Task: estimate the GGA-PBEsol result for Cs2SnBr3ClI2 (Fmm2) (remark: doubtful).
Answer: hole eff. mass (directional harmonic avg.) 0.877 mₑ

Task: estimate the r²SCAN result for tetragonal S3SeV8 (I4mm, no. 107) (remark: doubtful: it includes the strain energy of another functional's geometry).
Answer: mixing enthalpy with respect to P4/nmm V2S and P4/nmm V2Se -0.632 meV per atom

Q: What does GW (G0W0 from HSE06) give for tetradymite (Bi2STe2) (R-3m, no. 166) (shear strain of +1.12% between the [1-100] and [0001] directions)?
A: The calculated min. direct gap is 0.768 eV.
In the lab, unstrained Bi2STe2 (R-3m) shows a band gap of 0.22 eV (polycrystal, from the Seebeck coefficient against temperature).

Task: estimate the LDA result for CoPdCu2N (P4/mmm).
Answer: volume per atom 10.6 Å^3/atom

Q: What does PET-MAD-S 1.6 (machine-learned potential) give for monoclinic CsF6Ge2K (Pm, no. 6)?
A: The frequency of the lowest Γ-point optical mode (negative values denote imaginary frequencies) is 31.29 cm-1.

Task: estimate the HSE result for tetragonal BeCN2 (I-4m2, no. 119) (under an applied pressure of 2.5 GPa).
Answer: volume per atom 9.3 Å^3/atom

Task: estimate the LDA result for Bi3GaO (Pm-3m) (remark: without LO-TO splitting).
Answer: ω_max(Γ) 161 cm-1

Task: estimate the WC result for hexagonal Au2Nb (P6/mmm, no. 191).
Answer: formation energy per atom -0.17 eV atom⁻¹

Q: What does MEAM (force field) give for hcp Rh (P63/mmc) (at 4 GPa)?
A: The volume per atom is 13.5 Å^3/atom.
In experiments on Rh (Fm-3m) at ambient pressure, the volume is 13.75 Å³/atom (diffraction).

Task: estimate the r²SCAN result for rhombohedral Al2BaBi2O7 (R32, no. 155) ((0001) plane strained biaxially by +0.75%).
Answer: calculated band-gap energy 3.88 eV

Task: estimate the SCAN result for cubic Cl2Hg3Se2 (I2_13, no. 199).
Answer: calculated band-gap energy 2.11 eV
Experiment gives Cl2Hg3Se2 (I213) a band gap of 3.2 eV (diffuse reflectance).

Task: estimate the r²SCAN result for chalcopyrite CuGaS2 (-2% [110] uniaxial strain).
Answer: calculated band-gap energy 1.30 eV
Experiment gives unstrained CuGaS2 (chalcopyrite, I-42d) a band gap of 2.4 eV (300 K).

Task: estimate the GGA-PBEsol result for delta-InNi (Pm-3m, no. 221).
Answer: volume per atom 14.9 Å^3/atom

Task: estimate the LDA (VWN) result for tetragonal Pt2Ti (I4/mmm, no. 139) (at the lattice parameters of HfPt2).
Answer: DOS within ~0.2 eV of EF 0.856 states/eV per atom and avg. Fermi velocity vF 2.668 10⁵ m/s

Task: estimate the GGA-PBEsol result for rhombohedral B2O6PbSn (R-3, no. 148).
Answer: θD from elastic constants 407.2 K

Q: What does PBEsol+DMFT give for orthorhombic CdCu4MgO6 (Pmm2, no. 25)?
A: The maximum dynamically screened moment of a d shell in the paramagnetic state is 0.840 μ_B and the maximum equal-time d-shell moment is 0.938 μ_B.